{"formula": "MoCu5", "sg": "Cm", "xc": "PET-OMat-S (machine-learned potential)", "isotropic shear modulus μ (Hill approximation) [GPa]": 44.28, "E_VRH [GPa]": 121.1, "Poisson's ratio from the Hill-averaged bulk and shear moduli": 0.367, "longitudinal wave speed cL in a polycrystal [km/s]": 4.829, "shear sound speed (polycrystalline) [km/s]": 2.210, "θD from the mean sound velocity [K]": 318.4}
{"formula": "NaLi3H8N4", "sg": "C2", "xc": "DFT (PBEsol)", "remark": "without LO-TO splitting", "highest-frequency Γ mode without LO–TO splitting [cm^-1]": 3395}
{"formula": "tetradymite-type Bi₂Se₂Te", "case": "+1.6% uniaxial strain parallel to [112̄0]", "xc": "PET-MAD-S 1.6+D3(BJ) (machine-learned potential)", "cell volume per atom [Å^3/atom]": 30.8, "measured": "unstrained Bi2Se2Te (R-3m): volume = 29.43 Å³/atom (diffraction)"}
{"formula": "LaPt₂B", "sg": "No. 180", "case": "+4.5% (0001) biaxial strain, out-of-plane dimension fixed", "xc": "DFT (PBE)", "DOS near EF (about ±0.4 eV) [states/eV per atom]": 0.362, "strain-induced change in total energy [meV atom⁻¹]": 56.00, "average in-plane stress (σxx + σyy)/2 (tensile > 0) [GPa]": 9.659}
{"formula": "WSSe", "sg": "No. 187", "case": "biaxial ε∥ = -2%, (0001) plane", "xc": "SevenNet-0+D3(BJ) (machine-learned potential)", "strain-induced change in total energy [meV atom⁻¹]": 11.86, "average in-plane stress (σxx + σyy)/2 (tensile > 0) [GPa]": -5.121}
{"formula": "Mn₂FePd", "sg": "No. 123", "case": "cell parameters taken from Mn₂FeNi", "xc": "optB88-vdW", "electronic DOS g(EF) [states/eV per atom]": 0.924, "avg. Fermi velocity vF [10⁵ m/s]": 2.709, "spin polarisation near the Fermi level [%]": 26.74, "maximum site-projected spin moment [μ_B]": 2.999}
{"formula": "PdTe2", "sg": "Pa-3", "xc": "DFT (PBE)", "softest optical mode frequency at q = 0 (negative if unstable) [cm^-1]": 57.68}
{"formula": "Pd₃Ag₂Cu₇", "sg": "No. 115", "xc": "DFT (PBEsol)", "ΔHf [eV/atom]": -0.05}
{"formula": "FePdCo₂", "sg": "No. 123", "xc": "revTPSS", "DOS near EF (about ±0.2 eV) [states/eV per atom]": 0.810, "spin polarisation near the Fermi level [%]": -66.31, "maximum site-projected spin moment [μ_B]": 2.812}
{"formula": "KCuO", "sg": "No. 123", "xc": "DFT (PBE)", "isotropic shear modulus μ (Hill approximation) [GPa]": 23.69, "E_VRH [GPa]": 59.95, "highest Γ-point phonon frequency of the simulation cell [cm^-1]": 766.4, "Poisson's ratio from the Hill-averaged bulk and shear moduli": 0.265, "longitudinal wave speed cL in a polycrystal [km/s]": 4.731, "shear sound speed (polycrystalline) [km/s]": 2.675}
{"formula": "Ga₃PAs₂", "sg": "No. 9", "xc": "DFT (PBEsol)", "cell volume per atom [Å^3/atom]": 21.8}
{"formula": "CdSn₂CuO₄", "sg": "No. 99", "case": "P = 3 GPa", "xc": "optB88-vdW", "cell volume per atom [Å^3/atom]": 15.4}
{"formula": "FeCr₂BiO₈", "sg": "No. 164", "xc": "PBE+U", "cell volume per atom [Å^3/atom]": 14.7}
{"formula": "NbN", "sg": "No. 109", "xc": "mBJ", "calculated Eg^dir [eV]": 0.854}
{"formula": "AgGaSeTe", "sg": "No. 69", "xc": "PET-OMat-S (machine-learned potential)", "cell volume per atom [Å^3/atom]": 24.9}
{"formula": "CuScSn₂O₆", "sg": "No. 38", "xc": "DFT (r2SCAN)", "ΔHf [eV/atom]": -1.76}
{"formula": "ordered Sb₂Se₀.₇₅Te₀.₂₅", "sg": "No. 156", "case": "-3.6% (0001) biaxial strain, out-of-plane dimension fixed", "xc": "PET-OMat-S (machine-learned potential)", "strain-induced change in total energy [meV atom⁻¹]": 26.66, "average in-plane stress (σxx + σyy)/2 (tensile > 0) [GPa]": -4.287}
{"formula": "ordered WS₀.₅Se₁.₅", "sg": "No. 164", "case": "P3̄m1-ordered, unlike-pair fraction 5%", "xc": "HSE06@PBE", "calculated electronic band gap [eV]": 1.02}
{"formula": "CuPt", "sg": "No. 187", "xc": "DFT (PBEsol)", "D_calc [g/cm3]": 15.96, "average distance from each atom to its closest neighbor [Å]": 2.644, "a-axis lattice constant [Å]": 2.696, "c [Å]": 4.273, "mean bond length between the Cu site and its 12 nearest neighbours [Å]": 2.670, "measured": "CuPt (hongshiite, R-3m): density = 15.63 g/cm³"}
{"formula": "HfSiO₄", "sg": "No. 115", "case": "P = 20 GPa", "xc": "MACE-MPA-0 (machine-learned potential)", "cell volume per atom [Å^3/atom]": 9.2, "measured": "HfSiO4 (I41/amd) at ambient pressure: volume = 10.73 Å³/atom (diffraction)"}
{"formula": "ordered Mg₀.₂₅Zn₀.₇₅O", "sg": "No. 38", "case": "-3.6% uniaxial strain parallel to [010]", "xc": "GW (G0W0@PBEsol)", "calculated electronic band gap [eV]": 2.48, "measured": "Mg0.25Zn0.75O (alloy, wurtzite, P63mc): band gap = 3.8 eV (film, 300 K, optical absorption)"}
{"formula": "LaY₂TiO₆", "sg": "No. 156", "xc": "DFT (PBE)", "ΔHf [eV/atom]": -3.16}
{"formula": "HfSnS4", "sg": "P-3m1", "case": "+1% uniaxial strain along [11-20], other dimensions held", "xc": "HSE06@PBE", "calculated electronic band gap [eV]": 1.80}
{"formula": "TaC", "sg": "No. 156", "case": "P = 4 GPa", "xc": "DFT (PBEsol)", "a-axis lattice constant [Å]": 3.384, "c [Å]": 27.23, "D_calc [g/cm3]": 11.87, "average distance from each atom to its closest neighbor [Å]": 2.055, "minimum first-shell coordination distance d_min of C [Å]": 2.041, "longest C bond length in the first coordination shell [Å]": 2.077, "measured": "TaC (NaCl type, Fm-3m) at ambient pressure: density = 14.49 g/cm³"}